With HSE06@PBE, we obtain for orthorhombic ordered Sn0.25Ge0.25Si0.5O2 (space group Cmmm) (at 10 gigapascals) a calculated energy gap of 5.00 eV. Calculations on WMoSe4 (space group P-6m2) (+1.6% biaxial strain in the (0001) plane, other dimensions held) with GW (G0W0@LDA) yield a calculated energy gap of 1.23 eV. Measurements on Mo0.5W0.5Se2 (monolayer, P63/mmc) find an optical gap of 1.65 eV (monolayer, 12 K, photoluminescence). With HSE06@PBE, we obtain for tetragonal Ba4As2O (space group I4/mmm) (keeping the Ba4Sb2O lattice) a calculated energy gap of 1.41 eV. Calculations on orthorhombic ordered RbCl0.6Br0.4 (space group Immm) ((001)-plane biaxial strain: +0.5%) with HSE06@PBE yield a calculated energy gap of 5.68 eV. Calculations on Ba3Ge2 (space group P43212) with PBE+D3(BJ) yield a calculated energy gap of 0.39 eV. Calculations on a 2D form of Y2Sb4Te9 with HSEsol yield a calculated energy gap of 1.44 eV. Calculations on HfNbP2 (space group P-6m2) (+0.75% uniaxial strain along [1-100]) with DFT-PBEsol yield a calculated energy gap of 0.00 eV. With DFT-r2SCAN, we obtain for monoclinic ordered Hf1.5Zr1.5CN (space group Pm) a calculated energy gap of 0.00 eV. Calculations on PbSrSn2O6 (space group Fm-3m) with DFT-PBEsol yield a calculated energy gap of 1.39 eV. With optB88-vdW, we obtain for rhombohedral LuGaO3 (space group R3) (keeping the GaScO3 lattice) a calculated energy gap of 3.18 eV. Calculations on monoclinic ordered Na0.5Li0.5IrO2 (space group P2/m) ((010)-plane biaxial strain: -1.2%) with HSE06@PBE yield a calculated energy gap of 2.92 eV. Calculations on rhombohedral GaLiNCl (space group R3m) with HSE06@PBE yield a calculated energy gap of 3.65 eV. Calculations on MgCrO4 (space group I41/amd) with DFT-PBEsol yield a calculated energy gap of 1.97 eV. Calculations on monoclinic ordered Ge0.5Si2.5N4 (space group Pm) (uniaxial strain ∥ [010]: -1%) with HSE06@PBE yield a calculated energy gap of 5.71 eV. With DFT-r2SCAN, we obtain for tetragonal Cd3STe2 (space group I-4m2) ((100)-plane biaxial strain: +2%) a calculated energy gap of 0.80 eV. With DFT-HSE06, we obtain for MnPSe3 (space group C2/m) (on the lattice of MnPS3) (remark: doubtful: the step to a band edge, which was taken from another method's bands, may not hold here) a calculated energy gap of 1.47 eV. Experiment gives unstrained MnPSe3 (R-3) a band gap of 2.5 eV. With PBE+D3(BJ), we obtain for sphalerite-type CdTe (uniaxial strain ∥ [001]: +3.6%) a calculated energy gap of 0.69 eV. In the lab, unstrained CdTe (F-43m) shows a band gap of 1.56 eV (0 K). With DFT-PBEsol, we obtain for Ba3ZrTi2O9 (space group P4mm) (at 5 GPa) a calculated energy gap of 1.85 eV. Calculations on trigonal Al2GaN3 (space group P3m1) ((0001)-plane biaxial strain: +1%) with SCAN yield a calculated energy gap of 3.33 eV. When Al2GaN3 (alloy, P63mc) is measured, the band gap is 4.87 eV (film, optical transmittance and reflectance). With rev-vdW-DF2, we obtain for a sheet of GeSb2Se4 (-1% biaxial strain in its plane) a calculated energy gap of 0.19 eV. With HSEsol, we obtain for hexagonal WSi2 a calculated energy gap of 0.41 eV. As measured, WSi2 (hexagonal, P6222) has a band gap of 0.4 eV (film, resistivity vs temperature). With DFT-PBEsol, we obtain for willemite-II Si3N4 ((111)-plane biaxial strain: -1.5%) a calculated energy gap of 3.93 eV. In the lab, unstrained Si3N4 (amorphous) shows a band gap of 5.0 eV (stoichiometric). Calculations on cubic Rh2Sr (space group Fd-3m) with DFT-r2SCAN yield a calculated energy gap of 0.00 eV. Measurements on Rh2Sr (Fd-3m) find a band gap of 0 eV (C15, a metal, no gap). Calculations on MgMn3Se4 (space group P-4m2) with DFT-HSE06 yield a calculated energy gap of 3.30 eV.